DFT results

| Crystal | Space group | Case | Functional | Remark | Result | experiment |
|---|---|---|---|---|---|---|
| tetragonal Ge4Ni3TiY2 | P-4m2, tetragonal | manganese atom occupying a nickel lattice site (8-fold site), 1 in every 12 substituted | GGA-PBEsol | - | density of states within about 0.4 eV of the Fermi energy 0.534 states/eV per atom | - |
| cubic Pt3Yb(111) surface | Pm-3m, cubic | 4.7 Å thick | GGA-PBEsol | - | E_surf 1.6 J m-2 | - |
| trirutile-type Bi2MgO6 | - | rhenium atom occupying a bismuth lattice site, 1 in every 8 substituted | M06-SX | - | computed largest spacing between adjacent energy levels near the Fermi level 0.355 eV; computed HOMO-LUMO gap 0.000 eV | Bi2MgO6 (P42/mnm): optical gap = 1.8 eV (at an unstated temperature, on a degenerate n-type polycrystal) |
| rhombohedral CoCuO3 | R-3, rhombohedral | neutral cobalt-on-copper antisite defect, supercell size: 40 atoms, reference: pure elements | r²SCAN | doubtful: the cells may be in different spin or electronic states, so their differences needn't come from the stated change | defect formation enthalpy ΔHf -3.5 eV | - |
| orthorhombic AuNi3Sb4Sr2 | C222, orthorhombic | arsenic atom occupying an antimony lattice site (site 1 of 3), 1 in every 12 substituted | r²SCAN | - | substitution energy E_sub -0.2 eV | - |
| BaPtGa2 | R-3m | (11-20) surface, 4.3 Å film | r²SCAN | - | work function φ 2.7 eV | - |
| tetragonal AuNi2Zr2 | P4/mbm, tetragonal | - | PET-OMat-S (machine-learned potential) | - | E_form -0.6 eV per atom | - |
| monoclinic Ag2GeS3 | Cc, monoclinic | - | BEEF-vdW | doubtful: it includes the strain energy of another functional's geometry | E_form -0.3 eV per atom | Ag2GeS3 (Cmc21): formation enthalpy = -198 kJ/mol (298 K, EMF) |